Calculated properties

Calculations on body-centered cubic niobium metal (+1.5% strain along [001], no Poisson relaxation) with r²SCAN yield a resistivity times mean free path, ρλ (in the basal plane) of 3.999 10⁻¹⁶ Ω m², a resistivity times mean free path, ρλ (along c) of 4.051 10⁻¹⁶ Ω m², an energy relative to the unstrained cell of 3.408 meV/atom and a uniaxial stress, positive in tension of 3.604 GPa.

With PET-OMAD-S (machine-learned potential), we obtain for Al7P4Sb3 [R3m] (cell parameters taken from Ga7P4Sb3) (remark: without LO-TO splitting) a top optical phonon of 440 cm-1.

With HSE06+D3, we obtain for α-tetrafluoromethane a lowest optical phonon at the zone centre (negative if imaginary) of 36.34 cm⁻¹.

Calculations on ordered In0.5Ga0.5P [P-4m2] (SL with (m, n) = (2, 2)) with PET-OMAD-S (machine-learned potential) yield a volume of 23 Å³/atom.

Calculations on TiV2CN2 [P3m1] (cell parameters taken from TiW2CN2) with PBEsol yield a density of states within about 0.2 eV of the Fermi level of 0.721 states/eV per atom, a spin polarisation near the Fermi level of -0.03 % and a largest spin moment on one atom of 0.422 μB.

With DD-r²SCANH, we obtain for Rb2AgF3 [Immm] a computed band gap of 6.8 eV.

With B3PW91, we obtain for CsKAg2O4 [C2] (-1% biaxial strain in the (001) plane) a computed smallest direct gap of 3.380 eV.

With r²SCAN, we obtain for In3Al2P5 [I-4m2] (+2% biaxial strain in the (001) plane, other dimensions held) a computed band gap of 1.6 eV. In the lab, In3Al2P5 (alloy, P63mc) shows a band gap of 2.23 eV (nanostructure, 300 K, photoluminescence).

Calculations on magnesium metasilicate post-perovskite [Cmcm] with PBEsol+D3(BJ) yield a volume of 8 Å³/atom. As measured, MgSiO3 (Pbca) has a volume of 10.41 Å³/atom (diffraction).

With PBEsol, we obtain for double perovskite Cs2NaScBr6 (remark: without LO-TO splitting) a top optical phonon of 243 cm-1.

Calculations on NbWMo2Si8 [Pmmm] with LDA (remark: doubtful: it includes the strain energy of another functional's geometry) yield an energy of formation of -0.5 eV/atom.

With TASK, we obtain for ZrTe2S6 [C2/m] (under biaxial strain of -3% in the (001) plane, other dimensions fixed) a computed smallest direct gap of 1.260 eV.

With LC-ωPBE, we obtain for BaSrBiVO6 [R3] (cell parameters taken from BaSrBiSbO6) (remark: without LO-TO splitting) a top optical phonon of 877 cm-1.

Calculations on YCuGa5 [P4/mmm] with HSE06 yield an energy of formation of -0.4 eV/atom.

Calculations on MgMoRuIr [F-43m] with mTASK yield a density of states within about 0.2 eV of the Fermi level of 1.167 states/eV per atom and a mean Fermi velocity of 2.251 10⁵ m/s.

Calculations on Na2ZnSnSeS3 [Cm] with MS-B86bl (remark: doubtful: it includes the strain energy of another functional's geometry) yield an energy of formation of -0.8 eV/atom.

Calculations on Y2ScPt6Pd3 [C2/m] (+1.5% biaxial strain in the (010) plane) with HSE06 yield a density of states within about 0.4 eV of the Fermi level of 0.460 states/eV per atom, an energy relative to the unstrained cell of 7.166 meV/atom and a mean in-plane stress, positive in tension of 4.590 GPa.

With HISS, we obtain for Li2Ta2SeS3 [P3m1] ([1-100] axis strained uniaxially by -0.75%) a computed smallest direct gap of 1.849 eV.

With PBEsol+D3(BJ), we obtain for sodium zinc arsenate [I-4] ([100] axis strained uniaxially by -1%) a computed band gap of 3.0 eV.

With PBEsol, we obtain for TiNbAs [P4/nmm] a resistivity times mean free path, ρλ (along c) of 24.23 10⁻¹⁶ Ω m².

Calculations on sodium nitrite [Imm2] with LDA yield a volume of 12 Å³/atom. In the lab, it shows a volume of 13.92 Å³/atom (diffraction).

Calculations on LaMn2GeSi [I4mm] with SevenNet-0 (machine-learned potential) yield an energy of formation of -0.5 eV/atom.

Calculations on BeCd2Te3 [Cmc21] with PBEsol yield a volume of 29 Å³/atom.

Calculations on BaVN3 [Cmcm] with HSE06 yield a volume of 15 Å³/atom.